Cs2Sn4Cl5Br5 (Cm), +2.4% uniaxial strain along [100], other dimensions held | HSE06@PBE | calculated smallest valence-to-conduction band gap at the same k-point 3.929 eV
SnPtS<sub>4</sub> (P2/m), under biaxial strain of -2% in the (001) plane | GW (G0W0 from PBE) | calculated smallest valence-to-conduction band gap at the same k-point 1.691 eV
half-Heusler LuNiSb (F-43m), under biaxial strain of +1.2% in the (111) plane | PBE0 | calculated smallest valence-to-conduction band gap at the same k-point 1.960 eV
rock-salt ZnO (Fm-3m) | GW (G0W0 from PBE) | calculated smallest valence-to-conduction band gap at the same k-point 3.164 eV; vs measured: ZnO (P63mc): band gap 3.35 eV (300 K)
Si<sub>2</sub>GeN<sub>4</sub> (P2<sub>1</sub>/m) | DFT (PBE) | calculated smallest valence-to-conduction band gap at the same k-point 3.854 eV
BaPbHf<sub>2</sub>O<sub>6</sub> (P4/mmm) | mBJ | calculated smallest valence-to-conduction band gap at the same k-point 4.744 eV
ZrO<sub>2</sub> (Pca2<sub>1</sub>), under biaxial strain of +0.5% in the (001) plane | HSE06@PBE | calculated smallest valence-to-conduction band gap at the same k-point 6.088 eV; vs measured: unstrained ZrO2 (monoclinic, P21/c): smallest direct gap 5.3 eV (electron energy loss spectroscopy)
ScLuO<sub>3</sub> (P3m1) | r2SCAN meta-GGA | calculated smallest valence-to-conduction band gap at the same k-point 4.406 eV
NaAg<sub>3</sub>Li<sub>4</sub>S<sub>4</sub> (P-43m) | HSE06 hybrid DFT | calculated smallest valence-to-conduction band gap at the same k-point 2.138 eV
In2AlB3N6 (P-6) | PBE+D3(BJ) | calculated smallest valence-to-conduction band gap at the same k-point 2.050 eV
tetragonal BaTiO<sub>3</sub>, under biaxial strain of -0.75% in the (001) plane | GW (G0W0 from PBE) | calculated smallest valence-to-conduction band gap at the same k-point 4.021 eV; vs measured: unstrained BaTiO3 (P4mm): smallest direct gap 3.05 eV (298 K, optical absorption)
Sr<sub>2</sub>ZrHfO<sub>6</sub> (Amm2) | HSEsol | calculated smallest valence-to-conduction band gap at the same k-point 5.448 eV
8H-ZnS (P6<sub>3</sub>mc) | PBEsol+D3(BJ) | calculated smallest valence-to-conduction band gap at the same k-point 2.223 eV; vs measured: band gap 3.83 eV (8H)
Zr<sub>3</sub>Sn<sub>3</sub>N<sub>8</sub> (Imm2) | HSE03 | calculated smallest valence-to-conduction band gap at the same k-point 1.770 eV
Na<sub>2</sub>SiBrI<sub>5</sub> (I4mm) | DFT (PBEsol) | calculated smallest valence-to-conduction band gap at the same k-point 0.185 eV
ordered Sn<sub>0.5</sub>Si<sub>0.5</sub>O<sub>2</sub> (C2/c) | HSE06@PBE | calculated smallest valence-to-conduction band gap at the same k-point 4.434 eV
AlB<sub>3</sub>N<sub>4</sub> (Imm2), under 3 GPa | rev-vdW-DF2 | calculated smallest valence-to-conduction band gap at the same k-point 3.007 eV
MgZn<sub>2</sub>O<sub>3</sub> (P3m1), P3m1 ordered phase, 17% dissimilar pairs | PBE0 | calculated smallest valence-to-conduction band gap at the same k-point 3.521 eV; vs measured: MgZn2O3 (alloy, P63mc): band gap 3.99 eV (film, optical transmission)
chalcopyrite-type NaPN<sub>2</sub>, under biaxial strain of -0.8% in the (001) plane | GW (G0W0 from PBEsol) | calculated smallest valence-to-conduction band gap at the same k-point 6.699 eV
MgZnO2 (P4/mmm), +0.75% biaxial strain in the (001) plane | DFT (PBEsol) | calculated smallest valence-to-conduction band gap at the same k-point 2.741 eV; vs measured: MgZnO2 (alloy, P63mc): band gap 4.5 eV (film)
BaSrHfTiO<sub>6</sub> (Cm), +2% [001] uniaxial strain | DFT (PBE) | calculated smallest valence-to-conduction band gap at the same k-point 2.428 eV
LaLuO<sub>3</sub> (C2/m) | HSE06@PBE | calculated smallest valence-to-conduction band gap at the same k-point 5.804 eV; vs measured: LaLuO3 (perovskite, Pnma): optical gap 5.6 eV
InGaPAs (I2<sub>1</sub>2<sub>1</sub>2<sub>1</sub>), -1% [010] uniaxial strain | HSE06@PBE | calculated smallest valence-to-conduction band gap at the same k-point 1.106 eV
ε-GaTe | HSE06@PBE | calculated smallest valence-to-conduction band gap at the same k-point 1.049 eV; vs measured: GaTe (P63/mmc): smallest direct gap 1.45 eV (film, optical transmission)